DFT results

1. antifluorite potassium monoxide, -0.8% [111] uniaxial strain: DFT (PBEsol) cell volume per atom 21.3 Å³ per atom; vs experiment: unstrained K2O (Fm-3m): volume = 22.22 Å³/atom (diffraction)
2. SbFeO3 (R3m, No. 160), -0.75% [0001] uniaxial strain: DFT (PBE) cell volume per atom 13.4 Å³ per atom